- Hg4Zn4S7Se [P3m1]: DFT-PBE (remark: without LO-TO splitting) highest Γ-point phonon frequency 313 cm-1
- Sn2SeO3 [R-3m]: DFT-r2SCAN theoretical density 5.896 g cm⁻³, average distance from each atom to its closest neighbor 2.203 Å, lattice parameter a 6.855 Å, unit-cell parameter c 15.13 Å, average nearest-neighbor distance at the 3-coordinate O site 2.122 Å
- KO4Cl [F-43m], at 4.5 GPa: SevenNet-0+D3(BJ) (machine-learned potential) mean atomic volume 15.1 Å³ per atom [experiment: KO4Cl (F-43m) at ambient pressure: volume = 17.37 Å³/atom (diffraction)]
- TiMoRu6 [P-6m2], -0.8% biaxial strain in the (11-20) plane: DFT-PBEsol mean atomic volume 13.7 Å³ per atom
- FeAu7 [I4/mmm]: PET-OMat-S (machine-learned potential) bulk modulus K 136 GPa
- rhombohedral Sb [R-3m], -2% biaxial strain in the (0001) plane: DFT-PBEsol calculated band gap 0.00 eV [experiment: unstrained Sb (amorphous): band gap = 0.1 eV]
- WMoS4, two-dimensional structure: DFT-PBE ionization potential (IP) 5.81 eV
- Te5Se7 [P1], -2% biaxial strain in the (001) plane: r2SCAN+D3(BJ) (remark: doubtful: it relaxed to a cell whose proportions differ from the given one's by over 8%) mean atomic volume 29.9 Å³ per atom
- cubic AlN [F-43m], +1% biaxial strain in the (111) plane: WC average electron effective mass 0.36 m₀
- SrCa3Si8 [C222], -3.6% uniaxial strain along [010]: DFT-r2SCAN lattice parameter a 6.187 Å, b lattice parameter 13.07 Å, unit-cell parameter c 6.197 Å, theoretical density 2.866 g cm⁻³, average distance from each atom to its closest neighbor 2.536 Å, shortest Sr–neighbor distance in the first coordination shell 3.099 Å
- Li4TiCO6 [C2]: DFT-PBEsol calculated band gap 4.18 eV
- ZrGeO4 [P-4m2]: DFT-PBE theoretical density 5.740 g cm⁻³, average distance from each atom to its closest neighbor 1.959 Å, lattice parameter a 3.463 Å, unit-cell parameter c 5.497 Å, average nearest-neighbor distance at the 4-coordinate Ge site 1.930 Å
- Ta2Cu [P4/mmm]: DFT-PBE density of states within about 0.2 eV of the Fermi energy 0.628 states/eV per atom, mean Fermi speed 4.454 10⁵ m/s
- HAlO2 [Pa-3], +1.6% uniaxial strain along [001]: DFT-PBE calculated band gap 5.45 eV
- HfTa2C2Si [P-3m1]: MACE-MPA-0 (machine-learned potential) mean atomic volume 13.6 Å³ per atom
- VZrRuN3 [P-6]: PET-OMat-S (machine-learned potential) stiffness matrix element C44 74.86 GPa